VBiCd2O6 (Cmc21) by r²SCAN => largest spin moment on one atom 0.000 μB
SnCoCuAg (F-43m), at 2.5 GPa by WC (remark: doubtful) => largest spin moment on one atom 0.427 μB
caesium nickel chloride (P63/mmc), uniaxial strain ∥ [0001]: +2.4%, transverse dimensions constant by r2SCANh => largest spin moment on one atom 1.641 μB; vs experimental value: unstrained CsNiCl3 (P63/mmc): ordered moment = 0.9 μB (for Ni, neutron diffraction)
ZnCr2O4 (Fd-3m) by LDA+U (remark: not the ground state) => largest spin moment on one atom 2.928 μB
Ge2V3O8 (P21/c) by r²SCAN => largest spin moment on one atom 2.450 μB
manganous iodide (C2/m) by PBE => largest spin moment on one atom 4.222 μB; vs experimental value: MnI2 (hexagonal, P-3m1): ordered moment = 4.6 μB (for Mn, neutron diffraction)
CrZnCuF6 (P-31c) by r²SCAN => largest spin moment on one atom 2.950 μB
K2Mn2Si2O7 (P-31m) by r²SCAN => largest spin moment on one atom 4.550 μB
CoCdO2 (R3m) by r²SCAN (remark: not the ground state) => largest spin moment on one atom 2.643 μB
NiZn2O3 (P-3m1) by optB88-vdW => largest spin moment on one atom 1.520 μB
Ga12PtGd4 (Im-3m) by PBE+U => largest spin moment on one atom 6.930 μB
chromic bromide, nanosheet by PBE => largest spin moment on one atom 2.934 μB
CoCaCO4 (Ccc2) by r²SCAN => largest spin moment on one atom 2.510 μB
BiFeO3 (P4mm), +1.6% biaxial strain in the (001) plane by r²SCAN => largest spin moment on one atom 3.917 μB; vs experimental value: unstrained BiFeO3 (rhombohedrally distorted perovskite, R3c): ordered moment = 4.11 μB (single crystal, for Fe)
MnPTe3 (C2/m) by HSEsol => largest spin moment on one atom 4.252 μB
CrCo4SrO7 (Cmc21) by r²SCAN => largest spin moment on one atom 2.840 μB
EuCaBi (I4/mmm) by PBEsol => largest spin moment on one atom 6.727 μB
Ni3CuO4 (Fmmm) by rev-vdW-DF2 => largest spin moment on one atom 1.197 μB
Ni2CoO3 (P-3m1) by PBE => largest spin moment on one atom 2.544 μB
manganese(II) niobate (P42/mnm), +1.6% [110] uniaxial strain by PBE => largest spin moment on one atom 4.579 μB
InFeO3 (R32) by r²SCAN => largest spin moment on one atom 3.852 μB
CrMn4O8 (C2/m) by r²SCAN => largest spin moment on one atom 4.510 μB
ordered ReS0.25Se0.25Te1.5 (P3m1) by HSE06 => largest spin moment on one atom 1.166 μB
TaVO4 (Cmc21), at 5 GPa by PBE => largest spin moment on one atom 2.117 μB
BiMnRb (P4/nmm) by LDA => largest spin moment on one atom 4.045 μB; vs experimental value: ordered moment = 4.24 μB (for Mn, at 4.2 K, by neutron diffraction, on a powder)
Li6Mn2GeF18 (P321) by PBE+U => largest spin moment on one atom 2.970 μB
Pt2FeCa7O12 (R32) by r²SCAN => largest spin moment on one atom 3.600 μB
manganous sulfide (R-3m), -3.6% isotropic strain within the (0001) plane by PBEsol => largest spin moment on one atom 3.847 μB, energy relative to the unstrained cell 19.02 meV/atom, mean in-plane stress, positive in tension -4.892 GPa; vs experimental value: unstrained MnS (Fm-3m): ordered moment = 4.54 μB (powder, for Mn, 4.2 K, neutron diffraction)
Na4FeO3 (Cc) by LDA+U => largest spin moment on one atom 3.678 μB
Ni2BiAsO6 (Cmcm) by r²SCAN => largest spin moment on one atom 1.670 μB
Li4RuCo3O8 (R-3m) by r²SCAN => largest spin moment on one atom 0.642 μB
Zr2FePbO6 (P4/mmm) by SCAN => largest spin moment on one atom 3.697 μB